Simulation summary

compound  symmetry  case  method  mean atomic volume [Å³/atom]  expt.
CsCl-type PtSc  -  -  LDA  16.8  volume 17.48 Å³/atom (diffraction)
rock-salt SnTe  Fm-3m  +1% biaxial strain in the (111) plane  N12  31.8  unstrained SnTe (Fm-3m): volume 31.11 Å³/atom (diffraction)